Calculated properties

## O2 Sr1 Zn1 (No. 166)
rigid-ion Morse (force field) results
remark: doubtful: it relaxed to a cell whose proportions differ from the given one's by over 8%; without LO-TO splitting
highest zone-center phonon: 792 cm⁻¹

## Ba2 Ni1 Pt1 S6 (No. 225), pressure: 3 GPa
WC results
density of states within about 0.2 eV of the Fermi level: 1.096 states/eV per atom

## Mg2 O4 Si1 (No. 164), -2.25% strain along the [1-100] axis, no transverse cell relaxation
PET-OMAD-S (machine-learned potential) results
energy relative to the unstrained cell: 3.127 meV/atom
uniaxial stress, positive in tension: -4.404 GPa

## Al3 Cu2 Pt3 Rh1 (No. 25)
DFT-PBEsol results
density of states within about 0.2 eV of the Fermi level: 0.435 states/eV per atom

## Ba1 Fe1 P2 Pt1 (No. 22), -4.5% strain along the [110] axis, no transverse cell relaxation
DFT-HSE06 results
density of states within about 0.4 eV of the Fermi level: 0.372 states/eV per atom
largest spin moment on one atom: 3.174 μB
energy relative to the unstrained cell: 16.23 meV/atom
uniaxial stress, positive in tension: -5.822 GPa

## Li1 Se2 V1 (No. 160), -0.75% (0001) biaxial strain
DFT-PBEsol results
volume: 16.2 Å³ per atom

## L10 NiPt (P4/mmm)
DFT-r2SCAN results
density of states within about 0.2 eV of the Fermi level: 1.090 states/eV per atom
mean Fermi velocity: 3.940 10⁵ m/s
spin polarisation near the Fermi level: -65.43 %
largest spin moment on one atom: 0.883 μB
observed: Ni0.5Pt0.5 (alloy, Fm-3m): ordered moment 0.28 μB (for Ni, magnetic diffuse neutron scattering)

## Cl2 Cu1 O2 Sr2 (No. 139)
DFT-PBEsol results
theoretical band gap: 0.00 eV
observed: optical gap 2.0 eV (roughly, at the peak of the charge-transfer exciton, at an unstated temperature, from the optical absorption spectrum)

## CaPbY4O8 (F-43m)
DFT-PBEsol results
remark: without LO-TO splitting
highest zone-center phonon: 545 cm⁻¹

## Fe1 Ge2 Sc1 Ta1 (No. 12)
HSE03 results
density of states within about 0.2 eV of the Fermi level: 0.210 states/eV per atom

## Au1 Eu2 Ge1 (No. 225), sheared by +0.75% between the [001] and [110] axes
LDA (VWN) results
magnetic moment: 3.37 μB per atom

## PdTeBr (C2/m)
MS2 results
remark: doubtful: it includes the strain energy of another functional's geometry
formation energy: -0.40 eV per atom

## CoPtAs (F-43m), on the lattice of CoNiAs
DFT-r2SCAN results
magnetic moment: 0.13 μB per atom

## Ga2 Mg1 O4 (No. 62), sheared by +1.12% between the [100] and [010] axes
DFT-r2SCAN results
electron effective mass: 0.28 electron masses

## C14H12N2O4 (No. 2), pressure: 3 GPa
r2SCAN+D3(BJ) results
volume: 7.8 Å³ per atom
observed: C14H12N2O4 (P-1) at ambient pressure: volume 9.58 Å³/atom (150 K, diffraction)

## Nb2 Ni2 Zn3 (No. 12), +1% [010] uniaxial strain
DFT-r2SCAN results
lattice constant a: 8.666 Å
lattice constant b: 3.967 Å
lattice constant c: 6.149 Å
density: 8.440 g/cm³
mean distance to the nearest neighbour: 2.439 Å
shortest distance from Ni to its first shell of neighbours: 2.403 Å